At the PBEsol level, ordered Mg₀.₂₅Zn₀.₇₅O in Amm2 shows an a-axis lattice constant of 3.236 Å, a b-axis length of 6.451 Å, a c of 9.079 Å, a density of 4.985 g/cc, an avg. NN distance rNN of 1.969 Å and an avg. distance from Zn to its 4 NNs of 1.977 Å. According to PBEsol, Mo substituting for W in δ-WN in P-6m2 (25% Mo) has an a-axis lattice constant of 2.844 Å, a c of 2.864 Å, an average distance from the dopant site to its 6 nearest neighbors of 2.189 Å and a change in average atomic volume of -0.411 %. According to PBE, TiVO4 in Cmmm has an a-axis lattice constant of 6.528 Å, a b-axis length of 6.587 Å, a c of 2.911 Å, a density of 4.319 g/cc, an avg. NN distance rNN of 1.940 Å and a shortest interatomic contact of 1.933 Å. At the PBE level, an atomically thin sheet of WTe₂ shows an a-axis lattice constant of 3.568 Å and a vertical distance between the top and bottom atoms of 3.638 Å. At the PBEsol level, O substituting for N (site 1 of 2) in β-Ge3N4 in P63/m (12.5% O) shows an a-axis lattice constant of 8.222 Å, a c of 3.116 Å, an average distance from the dopant site to its 3 nearest neighbors of 1.941 Å and a change in average atomic volume of 3.790 %. At the rev-vdW-DF2 level, a Bi substitutional on Mo (Bi_Mo) in 2H-MoSe₂ (on 1 of 8 sublattice sites) shows an a-axis lattice constant of 3.399 Å, a c of 12.89 Å, an average distance from the dopant site to its 6 nearest neighbors of 2.778 Å and a change in average atomic volume of 4.770 %. At the PBEsol level, hexagonal close-packed Ag shows an a-axis lattice constant of 2.870 Å and a c of 4.678 Å. As measured, it has a = 2.93, c = 4.79 Å (diffraction). At the PBE+D3(BJ) level, TaWSSe3 in P3m1 shows an a-axis lattice constant of 3.322 Å and a c of 12.52 Å. According to PBEsol, an O substitutional on C (O_C) (next to 5 Hf and 1 Nb) in NbHf₄C₅ in I4/mmm (20% O doping) has an a-axis lattice constant of 3.215 Å, a c of 22.91 Å, an average distance from the dopant site to its 6 nearest neighbors of 2.316 Å and a change in average atomic volume of -0.797 %. At the PBE level, an As substitutional on P (As_P) in Fe₄LaP₁₂ in Im3̄ (on 1 of 24 sublattice sites) shows an a-axis lattice constant of 7.850 Å, an average distance from the dopant site to its 4 nearest neighbors of 2.370 Å and a change in average atomic volume of 0.879 %. At the PBEsol level, Se substituting for As (8-fold site) in CsRbSiAs2 in Ima2 (1 in 12) shows an a-axis lattice constant of 6.405 Å, a b-axis length of 14.08 Å, a c of 7.397 Å, an average distance from the dopant site to its 2 nearest neighbors of 2.512 Å and a change in average atomic volume of -0.069 %. At the PBE level, LaScBiAlO6 in R3 shows an a-axis lattice constant of 5.773 Å and a c of 13.92 Å. At the PBE level, ordered AlP₀.₇₅As₀.₂₅ in Amm2 (at a (001) biaxial strain of -1%) shows an a-axis lattice constant of 3.893 Å, a b-axis length of 7.786 Å and a c of 11.23 Å. According to PBEsol, a (101̄0)-oriented slab of CuSn (roughly 7 angstroms thick) has an a-axis lattice constant of 4.120 Å, a b-axis length of 4.981 Å, an avg. NN distance rNN of 2.541 Å and a vertical distance between the top and bottom atoms of 5.459 Å. At the PBE level, ordered Cd₀.₅Zn₀.₅O in P3m1 shows an a-axis lattice constant of 3.430 Å, a c of 5.678 Å, a density of 6.021 g/cc, an avg. NN distance rNN of 2.044 Å and a shortest interatomic contact of 1.967 Å. According to PBEsol, a vanadium substitutional on Mo in MoRb₂O₄ in P1̄ (on 1 of 4 sublattice sites) has an a-axis lattice constant of 6.218 Å, a b-axis length of 7.075 Å, a c of 7.806 Å, an average distance from the dopant site to its 4 nearest neighbors of 1.716 Å and a change in average atomic volume of -0.712 %.